| Formula | Space group | Case | Functional | Remark | Result | lab value |
|---|---|---|---|---|---|---|
| palmierite-type Ba3Nb2O8 | - | (0001) in-plane biaxial strain of -1.6% | WC | - | theoretical band gap 4.5 eV | - |
| NiAg3 | Pm-3m, #221 | - | PBEsol | without LO-TO splitting | highest Γ-point phonon frequency 203 cm^-1 | - |
| TiV5Al2C4 | P3m1 | - | PET-OMAD-S (machine-learned potential) | - | bulk modulus K 184 GPa | - |
| TaPt2 | Cmcm, #63 | uniaxially strained by -0.75% along [100] | PBEsol | - | longest Pt–neighbour distance in the first coordination sphere 3.368 Å; average transverse strain 0.450 % | - |
| CdHg2Zn2Se5 | I-4m2 | - | LDA | without LO-TO splitting | highest Γ-point phonon frequency 221 cm^-1 | - |
| InN | P-6m2 | - | PBEsol | without LO-TO splitting | highest Γ-point phonon frequency 298 cm^-1 | InN (F-43m): highest zone-centre phonon = 457 cm⁻¹ (film, Raman scattering) |
| PtAuAg2 | P-6m2, #187 | - | SevenNet-0 (machine-learned potential) | - | formation enthalpy 0.0 eV/atom | - |
| Ge2Pb5C | Pmm2, #25 | - | SOGGA | - | formation enthalpy 0.4 eV/atom | - |
| AgBC4PN3 | R3m, #160 | - | PBEsol+D3(BJ) | doubtful | effective mass of electrons 3.30 mₑ | - |
| PtAu | P4/nmm | - | PBEsol | - | density of states N(E) averaged over approximately EF ± 0.2 eV 0.974 states/eV per atom; mean magnitude of the group velocity on the Fermi surface 3.841 10⁵ m/s; direction-averaged Drude plasma frequency 5.874 eV; in-plane Drude plasma frequency 6.339 eV; c-axis unscreened plasma energy 4.810 eV; direction-averaged resistivity scaling figure of merit (ρ0λ) 7.921 10⁻¹⁶ Ω m² | - |
| lutetium orthotantalate | Cmc2_1, #36 | in the LaTaO4 lattice | PBEsol | - | average ε∞ 4.797; directionally averaged long-wavelength refractive index 2.190 | unstrained LuTaO4 (M'-type fergusonite, P2/a, P2/c): electronic permittivity = 4.18 (ceramic, 300 K, infrared reflectivity fit) |
| InGa3Te3S | P3m1, #156 | external pressure of 2 GPa | LDA | - | theoretical band gap 0.2 eV | - |